* TaCo3 (R-3m), +1.5% uniaxial strain along [0001]: MACE-MPA-0 (machine-learned potential) V/N 12 Å^3/atom; vs lab value: unstrained TaCo3 (R-3m): volume = 12.21 Å³/atom (diffraction)
* V2NbMoO8 (Cmmm), under uniaxial strain of -0.8% in the [001] direction: GGA-PBEsol V/N 10 Å^3/atom